Computed values

When TiZrPb$_{2}$O$_{6}$ (Pmm2, no. 25) (+1.5% biaxial strain in the (010) plane) is calculated with GGA-PBEsol, the calculated minimum direct band gap is 2.319 eV.

When Al$_{2}$Ga$_{3}$N$_{5}$ (I$\bar{4}$m2, no. 119) is calculated with DFT-LDA, the calculated minimum direct band gap is 2.310 eV. In experiments on Al0.4Ga0.6N (alloy, wurtzite, P63mc), the band gap is 4.22 eV (film, 295 K, optical transmission).

We ran PBEsol0 on CuLi$_{2}$Cl$_{3}$ (P$\bar{3}$m1, no. 164) and found that its calculated minimum direct band gap is 5.180 eV.

We ran HSE06@PBE on BAl$_{5}$N$_{5}$P (P3m1, no. 156) (+1.6% uniaxial strain along [0001]) and found that its calculated minimum direct band gap is 2.249 eV.